Compound, Symmetry, Case, Theory, Remark, Result, experiment
Zr2GeAsTe2, P-4m2, -, rVV10, -, density of states within about 0.2 eV of the Fermi level 0.353 states/eV per atom; shear modulus (Hill average) 36.16 GPa; Young's modulus (Hill average) 92.40 GPa; elastic constant C11 130.3 GPa; elastic constant C12 66.37 GPa; elastic constant C13 61.81 GPa, -
Ba2OsBiO6, R-3, -1.5% uniaxial strain along [1-100], HSE06 hybrid DFT, "not the ground state; doubtful: the cells may differ in a second way, such as a distortion that only some of them made, so their differences needn't come from the stated change", mean transverse strain 0.680 %, -
ZrHfSi, Ima2, -, DFT (PBEsol), -, density of states within about 0.2 eV of the Fermi level 0.452 states/eV per atom; shear modulus (Hill average) 98.09 GPa; Young's modulus (Hill average) 239.1 GPa; Poisson's ratio (Hill average) 0.219; longitudinal speed of sound in a polycrystal 5.534 km/s; transverse speed of sound in a polycrystal 3.320 km/s, -
ordered In0.4Sc0.6N, C2/m, in the unit cell of Y2Sc3N5, LC-ωPBE, -, calculated smallest direct gap 7.297 eV, -
Mg2HgBeS4, R3m, -, DFT (PBEsol), -, volume 21.0 Å³ per atom, -
2H delafossite AlAgO2, -, -, r2SCAN meta-GGA, without LO-TO splitting, highest zone-center phonon frequency 807 cm⁻¹, "AlAgO2 (3-layer polytype, R-3m): highest zone-centre phonon = 711 cm⁻¹ (powder, Raman)"
AgInSe2, C2/m, -, DFT (PBEsol), -, volume 21.7 Å³ per atom, AgInSe2 (I-42d): volume = 27.00 Å³/atom (diffraction)
Cd3BeTe2Se2, Cmm2, -, HSE06 hybrid DFT, -, highest zone-centre vibration of the computed cell 411.9 cm⁻¹; energy of mixing from BeCd3Se4 and BeCd3Te4 in the P-43m structure 17.76 meV/atom, -
Al3BP3As, Pmm2, (001) plane strained biaxially by -0.75%, GFN1-xTB (tight binding), -, volume 18.7 Å³ per atom, -
AgCuMg2Sb2, P-4m2, -, HSE06 hybrid DFT, -, calculated band gap 0.00 eV, -
Bi2Ca2Sr2S, I4/mmm, -, DFT (PBEsol), -, formation energy -1.30 eV per atom, -
CuRu2W, P4/mmm, in the unit cell of WPt2Cu, mBEEF, doubtful, mean Fermi velocity 3.671 10⁵ m/s, -
PbPtF6, R-3, -, PET-MAD-S 1.6 (machine-learned potential), -, lowest optical phonon at the zone centre (negative if imaginary) 80.08 cm⁻¹, -
InGaAl2AsPSb2, P1, -, HSE06 hybrid DFT, -, highest zone-centre vibration of the computed cell 373.7 cm⁻¹; energy of mixing from InGaAl2P2Sb2 and InGaAl2As2Sb2 in the P2 structure 1.012 meV/atom, -
BiRuZrLi, F-43m, -, DFT (PBEsol), doubtful, static dielectric constant 37.1, -
OsYNaH6, F-43m, -, DFT (PBEsol), -, Poisson's ratio (Hill average) 0.234; longitudinal speed of sound in a polycrystal 4.759 km/s; transverse speed of sound in a polycrystal 2.804 km/s; elastic Debye temperature 437.9 K, -